Calculated properties

- MnP-type ZrTe (space group Pnma): r²SCAN atomic volume 24.8 Å³ per atom [measured: volume = 24.20 Å³/atom (293 K, diffraction)]
- Tl₃NbO₄ (space group Pmn2₁): HSE atomic volume 22.9 Å³ per atom
- Cs3Ba(PO4)Te (space group Pmc21): HSE atomic volume 27.3 Å³ per atom
- Cs3C14 (space group C2/m): r²SCAN atomic volume 13.1 Å³ per atom
- K₂PtAs₂ (space group Cmcm): r2SCAN+rVV10 atomic volume 27.3 Å³ per atom
- Pb₃InTe₄ (space group Pm3̄m): r²SCAN atomic volume 34.0 Å³ per atom
- AgCd2GaO4 (space group I-42m): r²SCAN atomic volume 14.8 Å³ per atom
- Ba₂PdGaSi₂ (space group Pmm2): optB88-vdW atomic volume 26.6 Å³ per atom
- CuNb₃F₁₈ (space group R3̄): r2SCAN+rVV10 atomic volume 12.9 Å³ per atom
- tetragonal InTe (space group I4/mcm): r²SCAN atomic volume 33.3 Å³ per atom [measured: InTe (Fm-3m): volume = 29.22 Å³/atom (diffraction)]
- YZnAsO (space group P4/nmm): HSE atomic volume 17.3 Å³ per atom
- BaZn₂(AsO₄)₂ (space group P2₁/c): r²SCAN atomic volume 16.0 Å³ per atom [measured: volume = 15.90 Å³/atom (diffraction)]